DFT results

We ran BEEF-vdW on lutetium manganite (space group P63cm, no. 185) and found that its isotropic shear modulus is 72.8 GPa, its isotropic Young's modulus is 188 GPa, its isotropic Poisson's ratio is 0.294, its elastic constant C11 is 212 GPa, its elastic constant C12 is 102 GPa and its elastic constant C13 is 115 GPa.
We ran PBE+U on scheelite-type calcium molybdate and found that its lattice constant a is 5.287 Å and its lattice constant c is 11.566 Å. In experiments on it, a = 5.227, c = 11.434 Å (scheelite, 303 K, X-ray powder diffraction).
When niobium tin carbide MAX phase (space group P63/mmc, no. 194) is calculated with r²SCAN, at 300 K with vibrations, the volume is 16 Å³/atom.
When chalcopyrite zinc tin arsenide is calculated with r2SCAN meta-GGA, the volume is 25 Å³/atom. As measured, it has a volume of 25.04 Å³/atom (diffraction).
When PbCl2-type ThS2 (space group Pnma) is calculated with B3LYP, the lattice constant a is 7.365 Å, the lattice constant b is 4.385 Å and the lattice constant c is 8.753 Å. In the lab, it shows a = 7.267, b = 4.273, c = 8.615 Å (diffraction, on the paper's own axes).
We ran rev-vdW-DF2 on MnP-type cobalt monophosphide and found that its bulk modulus is 199 GPa.
When CdSb-type zinc monoantimonide is calculated with HSE06 hybrid DFT, the calculated least direct gap is 0.98 eV.
When cadmium tin phosphide chalcopyrite (on the r2SCAN+rVV10 structure) is calculated with LC-ωPBE, the calculated band gap is 5.7 eV. In experiments on it, the band gap is 1.17 eV (chalcopyrite, 298 K, direct).
We ran r2SCAN meta-GGA on A15 Ti3Ir and found that its lattice constant a is 5.003 Å. Measurements on it find a = 5.008 Å (polycrystal, 295 K, powder XRD).
When α-CsCl (space group Pm-3m) is calculated with PBE+D3 (remark: without LO-TO splitting), the highest zone-center phonon is 89 cm-1. In experiments on CsCl (Pm-3m), the highest zone-centre phonon is 101 cm⁻¹ (film, far-infrared transmission).
We ran r²SCANh on rhombohedral antimony triiodide (space group R-3, no. 148) and found that its calculated least direct gap is 2.94 eV. Experimentally, SbI3 (R-3) has a band gap of 2.3 eV.
When ZnAl2O4 spinel (space group Fd-3m) is calculated with DFT (PBEsol) (remark: without LO-TO splitting), the highest zone-center phonon is 752 cm-1. Measurements on it find a highest zone-centre phonon of 758 cm⁻¹ (single crystal, Raman).